Calculated properties

Q: What does DFT (PBEsol) give for ZrTiN [Pmn21] (remark: doubtful: it includes the strain energy of another functional's geometry)?
A: The formation energy is -1.38 eV/atom.

Q: What does DFT-LDA give for a free-standing 2D crystal of rhombohedral PtSnMoSe6 [R3, #146] (1 layer) (remark: doubtful: it includes the strain energy of another functional's geometry)?
A: The formation energy is -0.24 eV/atom.

Task: estimate the DFT (PBE) result for cubic SnPb3S4 [Pm-3m, #221].
Answer: formation energy -0.50 eV/atom

Task: estimate the DFT (PBE) result for trigonal B6N3Sb2P [P31m, #157].
Answer: formation energy 0.52 eV/atom

Task: estimate the PET-OMAD-S (machine-learned potential) result for monoclinic SiGe2N4 [P21/m, #11].
Answer: formation energy -0.54 eV/atom

Task: estimate the DFT (PBE) result for orthorhombic WMoGe2Si2 [Amm2, #38].
Answer: formation energy -0.20 eV/atom

Task: estimate the DFT (PBEsol) result for monoclinic In2AlGa3N6 [Cm, #8] (remark: doubtful: it includes the strain energy of another functional's geometry).
Answer: formation energy -0.46 eV/atom

Q: What does PET-OMAD-S (machine-learned potential) give for orthorhombic Ti2CN [Pmmn, #59]?
A: The formation energy is -1.50 eV/atom.

Task: estimate the PBEsol+D3(BJ) result for tetragonal copper(I) sulfide (remark: doubtful: it includes the strain energy of another functional's geometry).
Answer: formation energy -0.16 eV/atom
Experiment gives Cu2S (orthorhombic) a formation enthalpy of -79.5 kJ/mol (298 K).

Task: estimate the WC result for Mg2ZnO3 [Immm] (remark: doubtful: it includes the strain energy of another functional's geometry).
Answer: formation energy -2.41 eV/atom

Q: What does DFT (PBEsol) give for cubic strontium disilicide?
A: The formation energy is -0.41 eV/atom.
When SrSi2 (I41/amd) is measured, the formation enthalpy is -120.9 kJ/mol, or -0.4177 eV/atom (298 K, Knudsen effusion mass spectrometry and weight loss).

Task: estimate the DFT (PBE) result for Hg4Zn2Se3Te3 [Pm] (remark: doubtful: it includes the strain energy of another functional's geometry).
Answer: formation energy -0.30 eV/atom

Task: estimate the DFT (PBEsol) result for Sn3GeSi8 [Cm].
Answer: formation energy 0.12 eV/atom

Task: estimate the DFT (r2SCAN) result for rhombohedral BiFeO3 [R3c] (remark: not the ground state).
Answer: formation energy -1.45 eV/atom

Task: estimate the MS2 result for Ge4SOSeTe [Pm] (remark: doubtful: it includes the strain energy of another functional's geometry).
Answer: formation energy -0.30 eV/atom

Task: estimate the PET-OMat-S (machine-learned potential) result for monoclinic Zn2CdHg3S3Te3 [Cm, #8].
Answer: formation energy -0.33 eV/atom

Task: estimate the PET-OMAD-S (machine-learned potential) result for monoclinic In4GaAlAs2P4 [Cm, #8].
Answer: formation energy -0.26 eV/atom

Task: estimate the DFT-LDA result for tetragonal Mg2Ir5NiB2 [P4/mbm, #127] (remark: doubtful: it includes the strain energy of another functional's geometry).
Answer: formation energy -0.38 eV/atom

Q: What does rev-vdW-DF2 give for TlSe-type thallium monosulfide?
A: The formation energy is -0.34 eV/atom.
Experiment gives it a formation enthalpy of -52.72 kJ/mol (298 K).

Q: What does PBE+D3(BJ) give for monoclinic titanium tetrabromide (TiBr4) [P2/c, #13]?
A: The formation energy is -1.40 eV/atom.
As measured, TiBr4 (Pa-3) has a formation enthalpy of -616.7 kJ/mol (298 K).

Task: estimate the DFT (PBEsol) result for crocoite (lead chromate).
Answer: formation energy -1.72 eV/atom
Experimentally, PbCrO4 (P21/c) has a formation enthalpy of -930.9 kJ/mol, or -1.608 eV/atom (298.15 K).

Task: estimate the DFT (PBEsol) result for orthorhombic MnCoB2 [Pmc21, #26].
Answer: formation energy -0.46 eV/atom

Q: What does AM05 give for CuPt-ordered InGaSb2 (remark: doubtful: it includes the strain energy of another functional's geometry)?
A: The formation energy is -0.09 eV/atom.

Task: estimate the SCAN result for CaCo2S4 [Fd-3m].
Answer: formation energy -0.88 eV/atom